DFT results

compound & symmetry & system & theory & formation energy per atom [eV per atom] & measured \\
\hline
LaScSi & I4/mmm & - & r²SCAN & -0.70 & - \\
Bi2O2Se & I4/mmm & - & r2SCAN+D4 & -1.10 & formation enthalpy = -437.7 kJ/mol (298 K, temperature dependence of measured decomposition pressure) \\
AuBi$_{2}$Ni & P-3m1, No. 164 & - & r2SCAN+rVV10 & -0.01 & - \\
Ge$_{4}$Ni$_{7}$ & Cmcm, No. 63 & - & r²SCAN & -0.25 & - \\
GeMgZn & F-43m, No. 216 & - & r²SCAN & -0.09 & - \\
Ge$_{16}$Mg$_{31}$Sr & I-43m, No. 217 & - & B3LYP & -0.41 & - \\
Se$_{2}$TeZn$_{3}$ & Cc, No. 9 & - & r2SCAN+rVV10 & -0.72 & - \\
NaTaN2 & R-3m & - & r2SCAN+rVV10 & -1.16 & - \\
Cl$_{3}$GeI & P2$_{1}$/m, No. 11 & - & r2SCAN+rVV10 & -0.93 & - \\
RhSr$_{2}$Zn & R3m, No. 160 & - & r2SCAN+rVV10 & -0.34 & - \\
PdTe & R-3m, No. 166 & - & r2SCAN+rVV10 & -0.30 & PdTe (P63/mmc): formation enthalpy = -9 kcal/mol (298 K) \\
tetragonal BiClO & - & - & r2SCAN+rVV10 & -1.50 & formation enthalpy = -369 kJ/mol (tetragonal) \\
Co$_{3}$Mn$_{5}$ & Cmmm, No. 65 & - & r2SCAN+rVV10 & -0.17 & - \\
In$_{2}$O$_{7}$Ti$_{2}$ & Pnma, No. 62 & spin-restricted & r²SCAN & -2.58 & - \\
Cr$_{3}$Ga$_{2}$Mn & P4/mmm, No. 123 & - & r²SCAN & -0.06 & - \\
As$_{2}$C$_{3}$Ti$_{5}$ & R-3m, No. 166 & - & r²SCAN & -1.01 & - \\
SrLa2Se4 & I-42d & - & r²SCAN & -2.36 & - \\
Ca$_{23}$Ge$_{4}$O$_{32}$Te & Amm2, No. 38 & - & r²SCAN & -2.83 & - \\
MgTi & P4/nmm, No. 129 & - & r²SCAN & 0.06 & - \\
Al2Si2O7 & C2/c & - & r²SCAN & -3.15 & Al2Si2O7 (phase not stated): formation enthalpy = -767.5 kcal/mol, or -3.026 eV/atom (298 K) \\
Na$_{5}$O$_{4}$Y & Immm, No. 71 & - & r2SCAN+rVV10 & -2.01 & - \\
CrO$_{7}$SbY$_{2}$ & Imma, No. 74 & - & HSE & -2.76 & - \\
Fe7Ga(PO4)8 & P1 & - & r2SCAN+U & -2.19 & - \\
CaCd$_{11}$Se$_{16}$Zn$_{4}$ & I-42m, No. 121 & - & r2SCAN+rVV10 & -0.81 & - \\
Sr3Ga2 & C2/c & - & r2SCAN+rVV10 & -0.39 & - \\
SrAcRh & Pmmn & - & r²SCAN & -0.48 & - \\
Pb$_{3}$Se$_{2}$Te & P-3m1, No. 164 & - & r2SCAN+rVV10 & -0.60 & - \\
STeV & R3m, No. 160 & - & r2SCAN+rVV10 & -0.72 & - \\
NaBC & P63/mmc & - & r2SCAN+rVV10 & -0.13 & - \\
InO$_{3}$Sc & R-3, No. 148 & - & r2SCANh & -2.84 & - \\
Mn3Ni & Pmm2 & - & r²SCAN & -0.12 & - \\
Fe$_{5}$Mn$_{2}$ & P-1, No. 2 & - & r²SCAN & 0.11 & - \\